DFT results

SevenNet-0 (machine-learned potential) gives WAg5 (space group R32) (remark: without LO-TO splitting) a top zone-centre optical mode of 178 cm⁻¹.

GGA-PBEsol gives LuMo5 (space group P4/mmm) (+1% uniaxial strain along [100], other dimensions held) (remark: without LO-TO splitting) a top zone-centre optical mode of 260 cm⁻¹.

PET-OMat-S (machine-learned potential) predicts that Hf4W (space group I4/m) (remark: without LO-TO splitting) has a top zone-centre optical mode of 138 cm⁻¹.

GGA-PBEsol gives Zn₄S₃Se (space group I4/mmm) (remark: without LO-TO splitting) a top zone-centre optical mode of 267 cm⁻¹.

DFT-LDA gives hcp iridium (remark: without LO-TO splitting) a top zone-centre optical mode of 210 cm⁻¹.

GGA-PBEsol gives Cr₅Ta₃ (space group P4/mmm) (remark: without LO-TO splitting) a top zone-centre optical mode of 345 cm⁻¹.

GGA-PBEsol predicts that Ni₂ScGe₂ (space group I4/mmm) (remark: without LO-TO splitting) has a top zone-centre optical mode of 285 cm⁻¹.

GGA-PBEsol gives InTa₃ (space group Pm3̄n) (remark: without LO-TO splitting) a top zone-centre optical mode of 207 cm⁻¹.

PET-MAD-S 1.6 (machine-learned potential) predicts that Zn₃Hg₂MgS₆ (space group P3m1) (2 GPa) (remark: without LO-TO splitting) has a top zone-centre optical mode of 403 cm⁻¹.

r²SCAN predicts that Sr₂AsI (space group R3̄m) (uniaxially strained by +1.5% along [11̄00]) (remark: without LO-TO splitting) has a top zone-centre optical mode of 153 cm⁻¹.

PET-OMat-S (machine-learned potential) predicts that hafnium digermanide (HfGe₂) (space group Fddd) (same cell size and shape as TiGe₂) (remark: without LO-TO splitting) has a top zone-centre optical mode of 278 cm⁻¹.

rVV10 predicts that Hf2SnS3Se3 (space group R3) (on the lattice of Hf2TiS3Se3) (remark: without LO-TO splitting) has a top zone-centre optical mode of 318 cm⁻¹.

GGA-PBEsol predicts that ZrHf₂N (space group Cmmm) (remark: without LO-TO splitting) has a top zone-centre optical mode of 633 cm⁻¹.

HSE predicts that Nb₂YGe₂ (space group I4/mmm) (same cell size and shape as YV₂Ge₂) (remark: without LO-TO splitting) has a top zone-centre optical mode of 359 cm⁻¹.

GGA-PBEsol predicts that In₂Zn₂CdO₆ (space group R3m) (+3% equibiaxial strain in (112̄0)) (remark: without LO-TO splitting) has a top zone-centre optical mode of 683 cm⁻¹.

EAM (force field) predicts that Ag₃Ti₂ (space group C2/m) (remark: without LO-TO splitting) has a top zone-centre optical mode of 241 cm⁻¹.

GGA-PBEsol gives BaSi2 (space group P4332) (+2.4% biaxial strain in the (001) plane) (remark: without LO-TO splitting) a top zone-centre optical mode of 360 cm⁻¹. Measurements on BaSi2 (orthorhombic, Pnma) find a highest zone-centre phonon of 486 cm⁻¹ (film, Raman microscopy).

r²SCAN gives Ba₄SSe₃ (space group Cmmm) (+2.4% biaxial (100) strain at constant perpendicular cell length) (remark: without LO-TO splitting) a top zone-centre optical mode of 168 cm⁻¹.

EAM (force field) predicts that AuPdZr₄ (space group I422) (remark: without LO-TO splitting) has a top zone-centre optical mode of 206 cm⁻¹.

GGA-PBEsol gives CsRbSbF5 (space group Amm2) (+1.6% biaxial strain in the (100) plane, other dimensions held) (remark: without LO-TO splitting) a top zone-centre optical mode of 520 cm⁻¹.

HISS gives Nb5Ga (space group P2/m) (remark: without LO-TO splitting) a top zone-centre optical mode of 253 cm⁻¹.

GGA-PBEsol predicts that SnRh₂Y (space group I4/mmm) (strained +3% in shear between [110] and [001]) (remark: without LO-TO splitting) has a top zone-centre optical mode of 213 cm⁻¹.

GGA-PBEsol gives AlGaB₂N₄ (space group Amm2) (+1.6% equibiaxial strain in (001)) (remark: without LO-TO splitting) a top zone-centre optical mode of 919 cm⁻¹.

MACE-MPA-0 (machine-learned potential) predicts that ZnTi₄ (space group I4/mmm) (remark: without LO-TO splitting) has a top zone-centre optical mode of 249 cm⁻¹.